Simulation summary

At the DFT (r2SCAN) level, ReMoTi (Cmcm) shows an imaginary part of the interband dielectric function at 0.5 eV of 34, an imaginary part of the interband dielectric function at 0.75 eV of 27, an imaginary part of the interband dielectric function at 1 eV of 29, an imaginary part of the interband dielectric function at 1.25 eV of 30, an imaginary part of the interband dielectric function at 1.5 eV of 32 and an imaginary part of the interband dielectric function at 2 eV of 31. According to r2SCAN+U, NiGdO3 (R-3c) has a net magnetization of 1.74 T and a P(EF) of 100 %. Experimentally, NiGdO3 (Pnma) has a saturation moment per atom of 1.5 μB (powder, in a saturating field, 2 K, magnetization to 14 T). According to DFT (r2SCAN), LaNiIrGe2 (P4/nmm) has a shear modulus G of 77.8 GPa, a Young's modulus of 197 GPa, a ν of 0.27, a density ρ of 10.1 g/cc, a bulk modulus under hydrostatic loading of 141 GPa and a universal elastic anisotropy index of 0.11. At the DFT (r2SCAN) level, AlPtNd (Pnma) shows a reflectivity (450 nm) of 49 %, a reflectivity (550 nm) of 51 %, a reflectivity (633 nm) of 56 % and a reflectivity (650 nm) of 57 %. At the DFT (r2SCAN) level, ordered Ba0.625Sr0.125Ca0.25 (Pmc2_1) shows a 5p orbital population per Ba atom (occupied states) of 6.0 and a Ba 5p-band center vs. EF (occupied states) of -14.60 eV. According to r2SCAN+rVV10, SnNi5S2 (I4/mmm) has an absorption cross section per unit volume of a small sphere in water from 400 to 700 nm of 21 μm²/μm³ and an absorption cross section per unit volume of a small sphere in water from 700 to 1350 nm of 4.3 μm²/μm³. According to r2SCAN+rVV10, HfInS2 (P3m1) has a mean atomic volume of 23.6 Å3/atom. According to DFT (r2SCAN), YZrAu4 (P4/mmm) has an unscreened Drude plasma frequency ħω_p of 3.67 eV, a minimum principal-axis bare plasma energy ħω_p,min of 2.46 eV, a lowest-energy plasmon of 11.02 eV, a solar absorptance αs (opaque) of 49 %, a VLT (10 nm film) of 23 % and a width of the hyperbolic frequency range of 0.00 eV. According to r2SCAN+rVV10, Zn(HSeO3)2·4H2O (C2/c) has an E_form of -1.07 eV atom⁻¹. At the DFT (r2SCAN) level, Ga2NiLa2 (C2/m) shows a C46 of -7.8 GPa. According to DFT (r2SCAN), RhCr4V5 (P4/mmm) has an absorption cross section per unit volume of a small sphere in water from 400 to 700 nm of 7.6 μm²/μm³ and an absorption cross section per unit volume of a small sphere in water from 700 to 1350 nm of 4.5 μm²/μm³. According to DFT (r2SCAN), SrP2O6 (C2/c) has a minimum P–O interatomic distance of 1.47 Å and a minimum Sr–O interatomic distance of 2.41 Å. According to DFT (r2SCAN), Ca2SnGe2 (P4/mbm) has a N(EF) of 0.39 per eV per atom. According to r2SCAN+rVV10, BiLa6Sb5 (C2/m) has an E_form of -1.48 eV atom⁻¹. At the DFT (r2SCAN) level, Al3CuRh2 (P4/mmm) shows a mean atomic volume of 13.1 Å3/atom. At the DFT (r2SCAN) level, TaV5C3 (C2/m) shows an absorption cross section per unit volume of a small sphere in water from 400 to 700 nm of 13 μm²/μm³ and an absorption cross section per unit volume of a small sphere in water from 700 to 1350 nm of 5.1 μm²/μm³.